Calculated properties

C2 Hf5 N3 in R-3m, #166, (100)-oriented surface, 8.4 Å slab | DFT (PBE) | work function: 4.79 eV
CoNi in R-3m, (10-10) surface, 5.6 Å film | WC | work function: 4.81 eV
Fe2 S1 Se1 in P21/m, #11, freestanding sheet, 1 monolayer | r²SCAN+rVV10 (remark: doubtful) | work function: 4.74 eV
hcp palladium, (10-10)-oriented surface, 9.6 Å slab | BLYP | work function: 4.93 eV; vs lab value: Pd (Fm-3m): work function 5.12 eV (given as chemical potential of solid metal)
Hf1 Mo1 N2 in P-6m2, #187, (11-20)-oriented surface, 5.9 Å slab | DFT (PBEsol) | work function: 3.98 eV
trigonal Te in P3121, (0001) surface, 4.0 Å film | r2SCAN meta-GGA | work function: 4.25 eV; vs lab value: Te (P3121): work function 4.7 eV (contact potential)
Hf2ZrC3 in P-3m1, (10-10) surface, 5.7 Å film | DFT (PBEsol) | work function: 4.10 eV
Ca1 Li2 Si1 in P4/mmm, #123, (110)-oriented surface, 10.0 Å slab | PW91 | work function: 3.23 eV
Al2 Ca1 Si2, (11-20)-oriented slab, thickness of about 8 Å, with substitution of the outermost Ca by Li | DFT (PBE) | work function: 4.83 eV
Cu6 Ni1, (001)-oriented slab, around 8 Å thick, {311} surface in the parent cubic setting, substitutional Ru on the outermost Cu sites | optB86b-vdW | work function: 5.05 eV
TiS in P63/mmc, (10-10) surface, 5.6 Å film | PBE+rVV10L | work function: 3.95 eV
C40 NbSi2 in P6222, (0001) surface, 8.8 Å film | DFT (PBEsol) | work function: 4.05 eV; vs lab value: NbSi2 (P6222): work function 4.2 eV
Lu1 Mg1 in P-6m2, #187, (11-20)-oriented surface, 8.2 Å slab | DFT (PBE) | work function: 3.03 eV
Cu1 Ir1 in R-3m, #166, (11-20)-oriented surface, 5.3 Å slab | r2SCAN meta-GGA | work function: 5.00 eV
B2 nickel monoaluminide, (110)-oriented surface, 10.2 Å slab | DFT-LDA | work function: 4.88 eV; vs lab value: work function 4.8 eV (single crystal, (110) face)
Al1 Mo1 Ru2 in Fm-3m, #225, (110)-oriented surface, 6.4 Å slab | DFT (PBE) | work function: 4.75 eV
carbon (C) in Fmmm, #69, freestanding sheet, 1 monolayer | r²SCAN+rVV10 | work function: 4.28 eV; vs lab value: C (graphene, P63/mmc): work function 4.34 eV (monolayer, film)
Ge1 Pd2 Si1 in Pmma, #51, (100)-oriented surface, 4.9 Å slab | DFT (PBE) | work function: 4.67 eV
Ge2 Pb1 Si1 in P3m1, #156, (11-20)-oriented surface, 4.2 Å slab | DFT (PBE) | work function: 4.26 eV
niobium digermanide (NbGe2) in I4/mmm, #139, (001)-oriented surface, 4.2 Å slab | r2SCAN meta-GGA | work function: 4.44 eV
β-diplatinum silicide, (10-10)-oriented surface, 5.6 Å slab | DFT (PBEsol) | work function: 5.24 eV; vs lab value: Pt2Si (I4/mmm): work function 5.6 eV (approximate mid-value of reported values)
Cr1 Pd1 Sb2 in P-3m1, #164, (10-10)-oriented surface, 3.5 Å slab | DFT (PBEsol) | work function: 4.82 eV
HfN in P63/mmc, (10-10) surface, 5.5 Å film | AM05 | work function: 3.20 eV; vs lab value: HfN (Fm-3m): work function 3.7 eV
Mo1 Re1 S4 in Pm, #6, freestanding sheet, 2-layer-thick film | PBE+D3(BJ) | work function: 4.43 eV